DFT results

crystal  symmetry  case  method  remark  result  experimental value
RbCuF3  P4/mbm  neutral Rb interstitial, 30-atom cell  DFT (r2SCAN)  -  average DOS within approximately ±0.4 eV of the Fermi level 0.309 states/eV per atom  -
LaCoIn5  P4/mmm  neutral lanthanum-on-indium antisite (La_In) (12-fold site), 28-site supercell  HSEsol  -  average DOS within approximately ±0.4 eV of the Fermi level 0.419 states/eV per atom  -
TiNbMo6  P4/mmm  neutral titanium vacancy (V_Ti), 32-site supercell  HISS  -  average DOS within approximately ±0.4 eV of the Fermi level 0.544 states/eV per atom  -
V3CrSe8  R-3m  -  SCAN+rVV10  -  average DOS within approximately ±0.4 eV of the Fermi level 0.493 states/eV per atom; spin polarization ratio near the Fermi energy 74.60 %; maximum atom-resolved spin moment 2.906 Bohr magnetons  -
Mg2CoAl3  P6_3/mmc  neutral aluminum vacancy (V_Al), 36-site supercell  r2SCAN-L  -  average DOS within approximately ±0.4 eV of the Fermi level 0.512 states/eV per atom  -
Sr5In3  Fmmm  La substituting for Sr (8-fold site), 1 in 20  TASK  -  average DOS within approximately ±0.4 eV of the Fermi level 0.807 states/eV per atom  -
Ba2YPd3Sb4  C222  silver replacing palladium (Ag_Pd) (4-fold site), on 1 of 9 sublattice sites  DFT (PBEsol)  -  average DOS within approximately ±0.4 eV of the Fermi level 0.325 states/eV per atom  -
C14 YOs2  P63/mmc  Ca substituting for Y, 25% Ca  DFT (PBEsol)  -  average DOS within approximately ±0.4 eV of the Fermi level 0.940 states/eV per atom  -
Pt5Se6Te4  P-3m1  Nb substituting for Pt (next to 3 Se and 3 Te), 1 in 20  r2SCAN+SOC  -  average DOS within approximately ±0.4 eV of the Fermi level 0.358 states/eV per atom  -
Pd2Ag7  P-62m  -  DFT (r2SCAN)  -  average DOS within approximately ±0.4 eV of the Fermi level 0.278 states/eV per atom  -
CuAl7  P4/mmm  -  r2SCAN+rVV10  doubtful  average DOS within approximately ±0.4 eV of the Fermi level 0.326 states/eV per atom  -
Sc4GaC2Sb  P-6m2  neutral carbon vacancy (V_C), 32-site supercell  DFT (PBEsol)  -  average DOS within approximately ±0.4 eV of the Fermi level 0.503 states/eV per atom  -
VCr4Al  F-43m  -  hybrid DFT (HSE06)  -  average DOS within approximately ±0.4 eV of the Fermi level 0.330 states/eV per atom  -
Mo2CrWMn2Al2  P-4m2  -  mBEEF  doubtful  average DOS within approximately ±0.4 eV of the Fermi level 0.762 states/eV per atom; spin polarization ratio near the Fermi energy -3.39 %; maximum atom-resolved spin moment 3.326 Bohr magnetons  -
Ca3Ni4Si4  I-43m  neutral calcium vacancy (V_Ca), 33-site supercell  HSEsol  -  average DOS within approximately ±0.4 eV of the Fermi level 0.411 states/eV per atom  -
Ir2PtCuAl8  P422  -  DFT (r2SCAN)  -  average DOS within approximately ±0.4 eV of the Fermi level 0.402 states/eV per atom  -
Rh2CuAl  P4/mmm  -  r2SCAN+SOC  -  average DOS within approximately ±0.4 eV of the Fermi level 0.808 states/eV per atom  -
ZrSiGe  Pm  -  DFT-LDA  -  average DOS within approximately ±0.4 eV of the Fermi level 0.310 states/eV per atom  -
Hf4MoC3N2  R-3m  neutral hafnium vacancy (V_Hf) (site 1 of 2), 30-site supercell  DFT (r2SCAN)  -  average DOS within approximately ±0.4 eV of the Fermi level 0.214 states/eV per atom  -
CoNi  P-3m1  -  DFT (PBEsol)  -  average DOS within approximately ±0.4 eV of the Fermi level 1.080 states/eV per atom; spin polarization ratio near the Fermi energy -62.42 %; maximum atom-resolved spin moment 1.663 Bohr magnetons  CoNi (alloy, Fm-3m): ordered moment 1.8 μB (for Co, neutron diffuse scattering)
Ca2LaAlN  P4/mmm  -  DFT (PBEsol)  -  average DOS within approximately ±0.4 eV of the Fermi level 0.801 states/eV per atom  -
V5Mo3  P4/mmm  hafnium replacing molybdenum (Hf_Mo) (site 2 of 2), on 1 of 12 sublattice sites  hybrid DFT (HSE06)  -  average DOS within approximately ±0.4 eV of the Fermi level 0.928 states/eV per atom  -
Hf4ZrC4N  R3m  -  SOGGA  -  average DOS within approximately ±0.4 eV of the Fermi level 0.158 states/eV per atom  -
Zr2TiRuN4  P2_1/m  -  r2SCAN+rVV10  -  average DOS within approximately ±0.4 eV of the Fermi level 0.251 states/eV per atom  -